DFT results

We ran r2SCAN on BaIr₂P₂ (I4/mmm) and found that its E_f is -1.0 eV per atom.
When NbNi2 (I4/mmm) is calculated with r2SCAN, the E_f is -0.2 eV per atom.
As measured, AlOCl (Pmmn) has a volume of 16.71 Å³/atom (diffraction). We ran optB86b-vdW on AlOCl (Pmmn) and found that its atomic volume is 15 Å³ per atom.
When SrTcO₃ (Pnma) is calculated with r2SCAN, the atomic volume is 12 Å³ per atom.
We ran r2SCAN on GdPt₂Al (Pnma) and found that its crystal density is 12.91 g/cc, its energy relative to competing phases is 27 meV atom⁻¹, its E_coh per atom is 5.94 eV per atom and its DOS at the Fermi level is 0.44 per eV per atom.
When CrSiO₃(OH) (Pm) is calculated with r2SCAN, the crystal density is 4.42 g/cc, the energy relative to competing phases is 128 meV atom⁻¹ and the E_coh per atom is 5.39 eV per atom.
We ran r2SCAN on Zn4Fe4N7 (F-43m) and found that its E_f is 0.0 eV per atom.
We ran r2SCAN on Zr₉Be₈Si₄Te₃ (P6̄2m) and found that its total magnetic moment per atom is 0.0 μB/atom.
We ran r2SCAN on LiAg2InF6 (Fm-3m) and found that its E_f is -2.2 eV per atom.
We ran r2SCAN+rVV10 on SrCoOSe (R3m) and found that its total magnetic moment per atom is 0.0 μB/atom.
When Pd3Sb (Fm-3m) is calculated with r2SCAN, harmonic, the lowest Γ-point optical phonon frequency (r2SCAN, negative if imaginary) is 124 cm^-1, the r2SCAN wavenumber of the highest optical mode at Γ excluding the non-analytical term is 178 cm^-1, the r2SCAN minimum phonon frequency ω_min over cell-doubling modes (< 0 if imaginary) is -43 cm^-1, the largest-magnitude imaginary frequency in the r2SCAN phonon spectrum (shown as negative, 0 if none) is -43 cm^-1 and the phonon cutoff frequency from r2SCAN is 188 cm^-1.
We ran r2SCAN on Li2AgO2 (C2/m) and found that its E_f is -1.2 eV per atom.